First-principles data

The (10-10) surface of C14 Be2Fe (space group P63/mmc) (3.6 Å film) was studied in DFT-PBEsol, where its electron work function equals 4.87 eV. Within DFT-PBEsol, a (111)-oriented surface of fcc Cd (t_film = 22.7 Å) is found to have an electron work function of 4.07 eV. Experiment gives Cd (P63/mmc) a work function of 4 eV (photoelectric). Within DFT-PBEsol, Hf1 Nb2 O8 Zr1 (space group I-42m) (remark: doubtful) is found to have a mean density of states in a window of roughly ±0.4 eV centred on E_F of 0.509 states/eV per atom. Within HSE06@PBE, orthorhombic ZnGeN2 (space group Pna21) is found to have a theoretical energy band gap of 3.26 eV. As measured, it has a band gap of 3.42 eV (powder). A (010)-oriented surface of Al4 As3 Sb1 (space group Cm) (t_film = 6.2 Å) was studied in HSE06@PBE, where its theoretical minimum vertical band gap equals 0.879 eV. Within MACE-MPA-0 (machine-learned potential), a neutral Sn-on-Si antisite defect (SnSi) in C4 Ge1 Si1 Sn2 (space group P-4m2) (32-atom supercell, referenced to the pure elements) is found to have a ΔE_f of 1.93 eV. Within vdW-DF-cx, Al4 In1 Sb5 (space group Imm2) (remark: doubtful: it includes the strain energy of another functional's geometry) is found to have a formation energy per atom of -0.13 eV/atom. A Sc-on-Ti substitution (ScTi) in C54-TiSi2 (1 out of 12) was studied in DFT-PBEsol, where its a-axis lattice constant equals 4.784 Å, its cell length b equals 8.216 Å, its unit-cell parameter c equals 8.556 Å, its average distance from the dopant site to its 10 nearest neighbors equals 2.711 Å and its ΔV_atom/V_atom equals 1.228 %.